First-principles data

* Th3P4-type hafnium(IV) nitride: PET-OMAD, Reuss's bound at 300 K, on a structure that the potential relaxed and DFT didn't bulk modulus 232 GPa; vs measured: bulk modulus = 227 GPa (cubic (c-Hf3N4))
* Nd3Ni13B2 (space group P6/mmm, hexagonal): r2SCAN+D3 vL 5.56 km s⁻¹, transverse sound velocity vt 2.99 km s⁻¹, Debye characteristic temperature 425 K; vs measured: Debye temperature = 285.9 K (calorimetric)
* CuMnO2 (space group C2/m): rev-vdW-DF2 atomic volume 11.5 Å³/atom; vs measured: volume = 11.38 Å³/atom (diffraction)
* CsCl-type TiFe: rVV10 lattice parameter a 2.964 Å; vs measured: a = 2.976 Å
* CsCl-type TiRu: PBE+D3 atomic volume 14.1 Å³/atom; vs measured: volume = 14.42 Å³/atom (diffraction)
* C16 Zr2Ni (space group I4/mcm, tetragonal): revPBE+D3 vL 4.66 km s⁻¹, transverse sound velocity vt 1.87 km s⁻¹, Debye characteristic temperature 239 K; vs measured: longitudinal speed of sound = 4.3 km/s (tetragonal CuAl2-type, 300 K, ultrasonic sound velocity), transverse speed of sound = 1.801 km/s (tetragonal CuAl2-type, 300 K, ultrasonic sound velocity), Debye temperature = 240 K (polycrystal, calorimetric, relaxation calorimetry)
* rock-salt rubidium fluoride (space group Fm-3m, cubic): PBE TO phonon wavenumber at the Brillouin zone centre 132 cm⁻¹; vs measured: zone-centre TO phonon = 154 cm⁻¹
* C15 CaAl2 (space group Fd-3m): RPBE enthalpy of formation -0.31 eV atom⁻¹; vs measured: formation enthalpy = -100 kJ/mol
* CuV2S4 (space group Fd-3m): optB88-vdW (remark: in its own antiferromagnetic order) net magnetization 0.00 μB/atom
* CsGdCdSe3 (space group Cmcm, orthorhombic): r2SCANh atomic volume 32.5 Å³/atom; vs measured: volume = 31.48 Å³/atom (153 K, diffraction)
* A15 V3Ga (space group Pm-3n): PBE0 (remark: in its own antiferromagnetic order) net magnetization 0.00 μB/atom
* xenotime holmium phosphate: r2SCAN+rVV10 shear modulus (isotropic average) 71.4 GPa, tensile modulus (isotropic) 187 GPa, isotropic transverse contraction ratio 0.312, elastic tensor component C11 316 GPa, elastic tensor component C12 34.7 GPa, elastic tensor component C13 107 GPa; vs measured: Young's modulus = 170 GPa (polycrystal, 98% dense), Poisson's ratio = 0.299 (polycrystal, 98% dense)
* orthorhombic perovskite scandium aluminate: optB86b-vdW enthalpy of formation -3.50 eV atom⁻¹
* MgCu2-type TmPt2: AM05 (remark: 4f moments left out) net magnetization 0.00 μB/atom
* lanthanum copper oxyselenide (LaCuOSe) (space group P4/nmm, tetragonal), single point on the r2SCAN geometry: PBE0 calculated direct band gap 3.41 eV; vs measured: band gap = 2.8 eV (powder, diffuse reflectance absorption edge)
* KSb (space group P21/c, monoclinic): revPBE lattice parameter a 7.429 Å, lattice constant b 7.217 Å, cell parameter along the c axis 13.807 Å, beta 114.61 deg; vs measured: a = 7.156, b = 6.917, c = 13.355 Å (diffraction, on the paper's own axes)
* iron phosphorus trisulfide (FePS3) (space group C2/m, monoclinic): revPBE spin magnetic moment μS on the iron atom 3.31 Bohr magnetons; vs measured: ordered moment = 4.52 μB (monoclinic layered, single crystal, for Fe, 2 K, single-crystal neutron diffraction)
* iodine monochloride (ICl) (space group P21/c, monoclinic): r2SCAN+rVV10 crystal cohesive energy 1.63 eV atom⁻¹
* PrScO3 (space group Pnma): r2SCAN static dielectric constant ε0 23.9; vs measured: PrScO3 (Pnma): static permittivity = 29 (film, along b, microwave microscopy)
* zinc-blende indium arsenide (space group F-43m, cubic): vdW-DF-cx vL 3.99 km s⁻¹, transverse sound velocity vt 2.14 km s⁻¹, Debye characteristic temperature 231 K; vs measured: longitudinal speed of sound = 4.2 km/s, transverse speed of sound = 2.35 km/s, Debye temperature = 251 K (zincblende, 0 K, from elastic constants)
* Fe2P-type Pt2Ge (space group P-62m, hexagonal): OFR2 atomic volume 15.3 Å³/atom
* UO2 (space group Fm-3m): r2SCAN+rVV10 enthalpy of formation -3.69 eV atom⁻¹; vs measured: formation enthalpy = -1085 kJ/mol (uraninite, 298.15 K, combustion calorimetry)
* Co3Al2Si3O12 garnet: rVV10 shear modulus (isotropic average) 84.2 GPa, tensile modulus (isotropic) 217 GPa, isotropic transverse contraction ratio 0.288, elastic tensor component C11 288 GPa, elastic tensor component C12 111 GPa, elastic tensor component C13 111 GPa
* zinc-blende gallium nitride: B3LYP enthalpy of formation -0.49 eV atom⁻¹; vs measured: GaN (P63mc): formation enthalpy = -37.7 kcal/mol (standard heat of formation extracted from N2 equilibrium pressure curve, equilibrium N2 pressure)